Simulation summary

Ta8MnMo in P-1, external pressure of 2.5 GPa by DFT-HSE06 => volume 16.9 Å^3/atom
MnAl in P4/mmm, at 10 GPa by HISS (remark: doubtful) => volume 13.8 Å^3/atom
NiAuSn2 in P-3m1 by r2SCAN+rVV10 => volume 19.3 Å^3/atom
Hf4CN3 in Cmmm by DFT-HSE06 => volume 11.8 Å^3/atom
Cs2AgAuTe2 in P-6m2, ε_[0001] = -0.5%, uniaxial by DFT (LDA) => volume 34.1 Å^3/atom
Ba2Ga3Si in Amm2 by r2SCAN+SOC => volume 27.8 Å^3/atom
InAlO3 in R3m, +0.5% uniaxial strain along [11-20] by PET-OMAD-S (machine-learned potential) => volume 10.9 Å^3/atom
anatase TiO2 in I41/amd, +0.5% uniaxial strain along [110] by Buckingham (force field) => volume 11.3 Å^3/atom; vs experimental value: unstrained TiO2 (I41/amd): volume 11.36 Å³/atom (diffraction)
ringwoodite (magnesium orthosilicate) by GAM => volume 9.6 Å^3/atom; vs experimental value: volume 9.36 Å³/atom (diffraction)
AgInTeSe in I2_12_12_1 by r2SCAN+D3(BJ) => volume 30.4 Å^3/atom
ordered Al0.8Ga0.2N in Immm, (001)-plane biaxial strain: -1.2% by DFT-r2SCAN => volume 8.3 Å^3/atom
PtCu3 in Pm-3m by SevenNet-0 (machine-learned potential) => volume 12.9 Å^3/atom
CuAu-ordered Ga0.5Al0.5N, external pressure of 5 GPa by DFT-r2SCAN => volume 10.7 Å^3/atom
wurtzite-stannite copper zinc silicon sulfide, (001)-plane biaxial strain: -1.5% by PET-MAD-S 1.6 (machine-learned potential) => volume 17.6 Å^3/atom; vs experimental value: unstrained Cu2ZnSiS4 (Pmn21): volume 18.26 Å³/atom (296 K, diffraction)
ZnP2 in P63/mmc by MACE-MPA-0 (machine-learned potential) => volume 16.4 Å^3/atom; vs experimental value: ZnP2 (P41212): volume 19.99 Å³/atom (diffraction)
B4PAsSb2 in Amm2, (010)-plane biaxial strain: +0.75% by vdW-DF3-opt2 => volume 15.5 Å^3/atom